Computed values

C1 O1 Sc2 [#160]
functional: DFT-PBE
remark: without LO-TO splitting
ω_max(Γ): 660 cm-1

Mo2SSe2Te [P3m1], +1.6% biaxial strain in the (0001) plane
functional: MACE-MPA-0+D3(BJ) (machine-learned potential)
remark: without LO-TO splitting
ω_max(Γ): 400 cm-1

diamond-cubic Ge
functional: DFT-PBE
remark: without LO-TO splitting
ω_max(Γ): 277 cm-1
measured: highest zone-centre phonon = 300.7 cm⁻¹ (diamond, single crystal, 298 K, Raman scattering)

Y2MgSe4 [Fd-3m]
functional: MACE-MPA-0 (machine-learned potential)
remark: without LO-TO splitting
ω_max(Γ): 224 cm-1

hexagonal LaCl3
functional: PET-MAD-S 1.6 (machine-learned potential)
remark: without LO-TO splitting
ω_max(Γ): 247 cm-1
measured: highest zone-centre phonon = 217 cm⁻¹ (Raman scattering)

ReO3-type WO3
functional: BLYP
remark: without LO-TO splitting
ω_max(Γ): 563 cm-1

YAlN2 [R-3m]
functional: TPSS
remark: without LO-TO splitting
ω_max(Γ): 619 cm-1

tetragonal perovskite PbTiO3, +1.5% [110] uniaxial strain, lateral dimensions fixed
functional: DFT-PBE
remark: without LO-TO splitting
ω_max(Γ): 755 cm-1
measured: unstrained PbTiO3 (tetragonal, P4mm): highest zone-centre phonon = 794 cm⁻¹ (single crystal, A1(LO3) mode, Raman)